formula  space group  system  measured  functional  remark  result
Al$_5$NiLa$_3$  P$\bar{6}$2m  -  -  HSE  -  lowest Γ-point phonon frequency excluding acoustic modes (imaginary reported as negative) 97.33 1/cm
Ba$_2$CN$_2$Br$_2$  C2/m  -  -  r²SCAN  -  average electron effective mass 0.44 mₑ
Rh$_2$YB$_2$C  I4/mmm  -  -  GGA-PBEsol  -  density of electronic states g(E) within roughly 0.2 eV on either side of the Fermi level 0.340 states/eV per atom; Drude plasma energy ħω_p averaged over directions 4.671 eV; unscreened plasma energy in the basal plane 4.743 eV; Drude ħω_p (c-axis component) 4.524 eV; directionally averaged resistivity–mean free path product 12.92 10⁻¹⁶ Ω m²; ρ$_{0λ}$ within the basal plane 12.50 10⁻¹⁶ Ω m²
Bi$_2$MgTe$_4$  R$\bar{3}$m  shear strain of +2.4% between the [0001] and [1$\bar{1}$00] directions  -  HSE06+D3(BJ)  -  calculated bandgap energy 0.91 eV
ZrNbRuN3  P6322  -  -  rSCAN  -  E$_f$ -0.84 eV per atom
bct elemental silicon  I4/mmm  at p = 4 GPa  Si (diamond, Fd-3m) at ambient pressure: highest zone-centre phonon 521 cm⁻¹ (Raman scattering)  GGA-PBEsol  without LO-TO splitting  highest Γ-point phonon frequency 561 1/cm
YPdP  F-43m  -  -  EV93  -  calculated bandgap energy 0.72 eV
ordered Ge$_{0.75}$Si$_{0.25}$  Pmma  (010) biaxial strain, ε = -3%  -  Tersoff (force field)  without LO-TO splitting  highest Γ-point phonon frequency 461 1/cm
RuFeCaBa$_3$O$_9$  P3m1  -  -  PBEsol+SOC  -  net spin moment 0.35 μB per atom
TaKAs$_2$  I$\bar{4}$2d  biaxially strained by +1.6% in the (001) plane, cell otherwise fixed  -  HSE  -  average nearest-neighbor distance 2.709 Å; minimum first-shell coordination distance d$_{min}$ of K 3.492 Å; longest K–X distance (X = first-shell neighbor) 3.492 Å
ordered Sn$_{0.25}$Ge$_{0.75}$O$_2$  Immm  -  -  r²SCAN  -  mass density 6.424 g cm⁻³; average nearest-neighbor distance 1.898 Å; unit cell dimension a 5.915 Å; b lattice parameter 6.322 Å; cell length c 6.424 Å; mean bond length at the Ge site for 6-fold coordination 1.907 Å
Cu$_4$BaAs$_2$  R$\bar{3}$m  -  volume 18.09 Å³/atom (diffraction)  HSE  -  atomic volume 18.2 Å3/atom
B4AsSb3  I-42m  -  -  PBEsol+D3(BJ)  doubtful: it includes the strain energy of another functional's geometry  E$_f$ 0.28 eV per atom
Ni2AuZn3  P4/mmm  on the lattice of Ni2AuCu3  -  HISS  -  calculated bandgap energy 0.00 eV
WMgS$_4$  P2/c  -  -  LDA  -  atomic volume 19.5 Å3/atom
Ga$_2$InP$_2$Sb  Cm  -  -  PET-OMAD-S (machine-learned potential)  -  E$_f$ -0.23 eV per atom
ordered In$_{0.75}$Ga$_{0.25}$Sb$_{0.5}$As$_{1.5}$  P3m1  with the lattice vectors of In$_3$GaAl$_2$As$_6$  -  MACE-MPA-0 (machine-learned potential)  -  lowest Γ-point phonon frequency excluding acoustic modes (imaginary reported as negative) -45.75 1/cm
Al$_6$CuBa  P4/mmm  -  -  rSCAN  -  density of electronic states g(E) within roughly 0.2 eV on either side of the Fermi level 0.262 states/eV per atom
InScB2N4  I-42m  -  -  HSE  -  calculated bandgap energy 3.31 eV
ZnBa$_2$O$_2$Br$_2$  C2/m  -  -  rVV10  -  average electron effective mass 0.37 mₑ
AlInAsBi  Pmm2  -  -  LDA  -  atomic volume 29.2 Å3/atom
Al$_5$Ir$_3$  P2/m  -  -  vdW-DF2  -  E$_f$ -0.69 eV per atom
Ti$_3$Ta$_3$CN$_2$  P3m1  -  -  PET-OMAD-S (machine-learned potential)  -  atomic volume 12.7 Å3/atom
In$_2$Cd$_2$O$_5$  R3m  -  -  r²SCAN  -  calculated minimum direct energy gap 0.621 eV
InB$_3$P$_2$Sb$_2$  P$\bar{4}$m2  -  -  PET-MAD-S 1.6 (machine-learned potential)  without LO-TO splitting  highest Γ-point phonon frequency 671 1/cm
B2 VRu  Pm-3m  -  volume 13.37 Å³/atom (diffraction)  r²SCAN  -  atomic volume 13.3 Å3/atom
CuNi$_7$  Fm$\bar{3}$m  with the lattice vectors of Ni$_7$Ag  -  SCAN  -  net spin moment 0.63 μB per atom
PbSnSeTe  P6$_3$mc  -  -  BEEF-vdW  -  E$_f$ -0.30 eV per atom
AgPtMn  I4mm  -  -  PBEsol+SOC  -  density of electronic states g(E) within roughly 0.2 eV on either side of the Fermi level 0.516 states/eV per atom; maximum site-projected spin moment 3.663 Bohr magnetons; max. abs. orbital moment on a single atom 0.040 Bohr magnetons
CuZn2Ga  P4/mmm  -  -  HSE  doubtful  average electron speed at the Fermi level 12.03 10⁵ m/s
sodium aluminium hydride  Cmcm  -  NaAlH4 (I41/a): highest zone-centre phonon 1762 cm⁻¹ (Raman)  r²SCAN  without LO-TO splitting  highest Γ-point phonon frequency 1873 1/cm
AgCu$_2$Nb  P4/mmm  -  -  r²SCAN  -  mass density 9.298 g cm⁻³; average nearest-neighbor distance 2.731 Å; unit cell dimension a 2.739 Å; cell length c 7.802 Å; mean Cu-site bond distance (CN = 12) 2.746 Å